Al4As3Ga2N3 (space group Cm), under uniaxial strain of -2% in the [010] direction / DFT-PBEsol / cell volume per atom 15.8 Å^3/atom
chrome carbide (space group Cmcm), under uniaxial strain of +1.2% in the [010] direction / DFT-PBEsol / cell volume per atom 8.7 Å^3/atom; vs observed: unstrained Cr3C2 (Pnma): volume 9.02 Å³/atom (diffraction)
CaAu2Sn7 (space group I4/mmm) / DFT-HSE06 / cell volume per atom 26.3 Å^3/atom
Cu4Si (space group I4/m), under uniaxial strain of -0.5% in the [110] direction / DFT-HSE06 / cell volume per atom 12.0 Å^3/atom
Ge3MnTe4 (space group R-3m) / DFT-r2SCAN / cell volume per atom 26.2 Å^3/atom
Hg3Zn2Se5 (space group R3m) / DFT-r2SCAN / cell volume per atom 26.8 Å^3/atom
NbSe4Te2V2 (space group P3m1), non-spin-polarized / rev-vdW-DF2 / cell volume per atom 22.5 Å^3/atom
As4BaCaMg4 (space group Cmmm) / DFT-r2SCAN / cell volume per atom 24.6 Å^3/atom
RuFeCu4 (space group Pmmm) / DFT-PBEsol / cell volume per atom 11.8 Å^3/atom
C2Nb2SiTa2 (space group R3m), R3m ordering, 29% unlike pairs / DFT-PBEsol / cell volume per atom 13.8 Å^3/atom
GeIrF6 (space group P3) / SevenNet-0 (machine-learned potential) / cell volume per atom 13.5 Å^3/atom
Al4GaN8Sc3 (space group Cm) / DFT-PBEsol / cell volume per atom 11.8 Å^3/atom